Simulation summary

At the DFT-LDA level, zinc-blende beryllium telluride (uniaxially strained by +2.4% along [110]) shows a theoretical E_gap of 1.62 eV. As measured, unstrained BeTe (zincblende, F-43m) has a band gap of 2.7 eV.
According to DFT (PBEsol), PbZrO3 (R-3c) has a threshold energy for strong absorption (10 per micrometer) of 3.167 eV, a spectral reflectance at 589 nm of 22.80 %, a real refractive index (589 nm) of 2.828, an extinction coefficient k at 589 nm of 0.000, a real refractive index (193 nm) of 2.460 and an extinction coefficient k at 193 nm of 2.274. Measurements on PbZrO3 (Pbam) find a refractive index of 2.18 (at 589 nm, middle principal value).
At the HSE06 hybrid DFT level, Zr₄HfAlN₆ (C2/m) ((001)-plane biaxial strain: +1%, cell clamped out of plane) shows a density of states within about 0.4 eV of the Fermi energy of 0.207 states/eV per atom, an E(ε) − E(0) of 3.630 meV/atom and a mean in-plane stress σ∥ (positive = tensile) of 4.415 GPa.
At the MACE-MPA-0 (machine-learned potential) level, MgHg₄S₃Se₂ (R3m) shows a formation energy per atom of -0.41 eV/atom.
According to DFT (PBEsol), RuPd₃Ir₂Si₃ (Cm) has a formation energy per atom of -0.53 eV/atom.
At the DFT (PBEsol) level, Ti4Al3 (P6/mmm) (-1% uniaxial strain along [11-20]) shows a density of states within about 0.2 eV of the Fermi energy of 0.589 states/eV per atom, an E(ε) − E(0) of 1.278 meV/atom and an axial stress under uniaxial loading (tensile positive) of -2.558 GPa.
According to DFT (PBEsol), ScHfAs (P4/nmm) has a compression modulus of 110 GPa.
According to DFT (PBEsol), Nd₄InTe₂S (I4/mmm) (lattice parameters set to La₄InTe₂S values) has a density of states within about 0.2 eV of the Fermi energy of 3.449 states/eV per atom, a spin polarization near EF of 77.25 % and a largest single-site spin moment (m_max) of 3.205 μ_B.
According to mBEEF, Mn₂FePtPd₂ (P4mm) (lattice parameters set to Mn₂FePtNi₂ values) has a net magnetization of 2.04 μB/atom.
At the rVV10 level, C₅FeO₅ (C2/c) (under biaxial strain of -2.4% in the (100) plane) shows a CBM effective mass of 4.38 m_e.
According to HSE06+D3, CH4N2O (Pnma) has a theoretical direct band gap of 6.918 eV.
At the DFT (PBEsol) level, Er₃GaO (Pm-3m) shows a net magnetization of 1.44 μB/atom.
According to DFT-LDA, InTeS (P2₁/c) (remark: doubtful: it includes the strain energy of another functional's geometry) has a formation energy per atom of -0.46 eV/atom.
At the r²SCAN+D3(BJ) level, TaRe₂S₄Se₂ (P3m1) shows a density of 7.703 g/cc, a mean nearest-neighbour distance of 2.453 Å, a length of lattice vector a of 3.335 Å, a c lattice constant of 18.79 Å and an average of the 6 shortest interatomic distances from the Ta site of 2.566 Å.
At the BLYP level, Ca₂MnSe₃ (Cmcm) (alternating spin-up and spin-down (001) planes) shows a theoretical direct band gap of 1.321 eV.
At the MACE-MPA-0 (machine-learned potential) level, Sc₃Pd₂GaSn₃ (P-6) (remark: without LO-TO splitting) shows an ω_max(Γ) of 195 cm^-1.
At the DFT (PBEsol) level, Ba₂CoPO₆ (Fm-3m) (lattice parameters set to Sr₂CoPO₆ values) shows a compression modulus of 245 GPa.
According to DFT (PBEsol), Rb2CsRuF6 (Fm-3m) has a cell volume per atom of 20.7 Å^3/atom.
At the DFT (PBEsol) level, AgAu₂Sb (P4/mmm) (lattice parameters set to InAu₂Sb values) shows a theoretical E_gap of 0.00 eV.
According to WC, H₈N₂ClF (F-43m) (under an applied pressure of 5 GPa) has a cell volume per atom of 6.8 Å^3/atom.
At the DFT (PBEsol) level, Pd₂NiSn₄ (R-3m) shows a formation energy per atom of -0.40 eV/atom.
At the r²SCAN+rVV10 level, TaHf₂S₃Se₃ (Cm) shows a density of 7.083 g/cc, a mean nearest-neighbour distance of 2.539 Å, a length of lattice vector a of 13.61 Å, a cell length b of 3.587 Å, a c lattice constant of 8.770 Å and a lattice parameter β (conventional cell) of 107.5 deg.
At the HSE06 hybrid DFT level, Cs₄RbKSb₂ (P-62m) (lattice parameters set to Cs₄RbKBi₂ values) shows a theoretical direct band gap of 0.755 eV.
According to PBEsol+DMFT, SrCu₃Ge₄O₁₂ (Im-3) (under biaxial strain of +1% in the (001) plane) has a largest long-lived d-shell local moment in the paramagnetic state of 0.881 μ_B and a largest unscreened (instantaneous) d-shell local moment of 0.949 μ_B.